PBEsol+U gives Bi2RuAlO6 (P4/mmm) a N(E) within ~0.2 eV of E_F of 0.366 states/eV per atom.

GGA-PBE gives Zn2NiO3 (P-3m1) a density of 6.655 g/cc, a mean nearest-neighbor separation of 2.140 angstrom, a lattice parameter a of 3.039 angstrom, a lattice parameter c of 7.406 angstrom and a mean distance between the zinc site and the 6 closest atoms of 2.156 angstrom.

AM05 predicts that Mg2GeSnO6 (Cc) (+0.5% biaxial strain in the (100) plane) has a harmonic average of the effective mass of holes over crystal directions of 4.913 m0.

MACE-MPA-0 (machine-learned potential) gives Al3SbAs2 (P3m1) ((0001) plane strained biaxially by -1.5%) a strain energy of 4.693 meV/atom and an avg. in-plane stress (+ = tension) of -2.025 GPa.

GGA-PBEsol gives SnSrTi2O6 (Amm2) a formation energy from the elements of -2.79 eV atom⁻¹.

rev-vdW-DF2 predicts that ordered VW0.5Mo0.5S4 (P-6m2) has a lattice parameter a of 3.165 angstrom, a lattice parameter c of 24.19 angstrom, a density of 5.050 g/cc and a mean nearest-neighbor separation of 2.381 angstrom.

revTPSS predicts that CuAu-ordered GaP0.5As0.5 (remark: doubtful) has an electron band mass of 0.09 m0.

HSE gives ordered GaP0.25As0.25Sb0.5 (Cm) ((001) plane strained biaxially by -0.8%) a calculated E_gap of 1.07 eV.

PBE0@PBE predicts that KLaHf2O6 (Pmm2) has a calculated E_gap of 6.37 eV.

GGA-PBEsol predicts that ordered Si0.5Ge0.5 (Imm2) ((010) plane strained biaxially by +1%) has a lattice parameter a of 3.961 angstrom, a cell length b of 3.906 angstrom, a lattice parameter c of 27.90 angstrom, a density of 3.874 g/cc, a mean nearest-neighbor separation of 2.401 angstrom and a shortest Si–X distance (X in the first shell) of 2.384 angstrom.

PET-MAD-S 1.6 (machine-learned potential) predicts that ordered BeS0.8Te0.2 (I-4m2) has a volume of 15.9 A^3/atom.

GGA-PBEsol gives a 2D slab of SnS2 an electron band mass of 0.37 m0.

GGA-PBEsol gives 3C-SiC (F-43m) (uniaxial strain ε = -2.4% along [001]) (remark: without LO-TO splitting) a highest Γ-point phonon frequency of 798 1/cm. As measured, unstrained SiC (3C (zinc blende), F-43m) has a highest zone-centre phonon of 797.5 cm⁻¹ (292 K, FTIR reflectance).

optB88-vdW gives AuAlTe2 (P3m1) ((0001) plane strained biaxially by -3.6%) a volume of 31.4 A^3/atom.

GGA-PBEsol predicts that a sheet of WMoS3Se has a calculated E_gap of 1.80 eV.

WC gives W2C (P-31m) (-2.25% biaxial strain in the (0001) plane) a N(E) within ~0.2 eV of E_F of 0.606 states/eV per atom.

GFN1-xTB (tight binding) gives Ru7Co (Im-3m) a volume of 14.4 A^3/atom.

MACE-MPA-0 (machine-learned potential) predicts that TiMo2SnS8 (C2/m) has a shear modulus (VRH average) of 23.62 GPa and an isotropic Young's modulus in the Voigt–Reuss–Hill (VRH) scheme of 60.37 GPa.

PET-OMAD-S (machine-learned potential) gives Sr2Hf2SiCl5 (Immm) a formation energy from the elements of -1.60 eV atom⁻¹.

GGA-PBEsol gives ordered In0.8Ga0.2P0.2As0.8 (I-4m2) a lattice parameter a of 4.217 angstrom, a lattice parameter c of 29.83 angstrom, a density of 5.384 g/cc and a mean nearest-neighbor separation of 2.564 angstrom.

MACE-MPA-0 (machine-learned potential) predicts that YC6 (P63/mmc) has a formation energy from the elements of -0.07 eV atom⁻¹.

GGA-PBEsol predicts that ScGaO3 (R32) has an electron band mass of 0.44 m0.

PW91 predicts that Ta4Nb2N3 (C2/m) has a calculated E_gap of 0.00 eV.

GGA-PBE gives Pb2AsNbO6 (Amm2) (using the Pb2SbNbO6 cell parameters) a calculated minimum direct energy gap of 2.389 eV.

r²SCAN predicts that ordered CoGe0.25Si0.75 (R3) (at 8 GPa) has a calculated E_gap of 0.00 eV.

PBE+D3(BJ) gives a 2D slab of MgSn2O3 a CBM depth below vacuum of 2.54 eV.

GGA-PBEsol gives TiTa (R-3m) a N(E) within ~0.2 eV of E_F of 1.547 states/eV per atom and an average Fermi velocity of 4.029 10⁵ m/s.

PET-OMat-S (machine-learned potential) gives ordered Mg0.375Zn0.625Se0.25Te0.75 (R3m) a shear modulus (VRH average) of 17.28 GPa, an isotropic Young's modulus in the Voigt–Reuss–Hill (VRH) scheme of 45.35 GPa, a polycrystalline Poisson's ratio ν (Hill average) of 0.312, a v_L (polycrystal) of 3.697 km/s, a speed of sound (shear waves, polycrystal) of 1.933 km/s and an elastic-constant Debye temperature T_D of 207.9 K.

LDA gives InGa4AlN6 (Cm) a shortest In–X distance (X in the first shell) of 2.082 angstrom and a maximum first-shell bond length around indium of 2.105 angstrom.

GGA-PBE gives Ca4BiAs (I4mm) (at 1 GPa) a lowest q = 0 optical phonon frequency ν_opt (minus sign if imaginary) of 68.90 1/cm.

GGA-PBE predicts that a 2D slab of PtS2 has an electron band mass of 0.40 m0.

GFN1-xTB (tight binding) predicts that ordered WS0.25Se1.75 (P3m1) has a volume of 18.6 A^3/atom.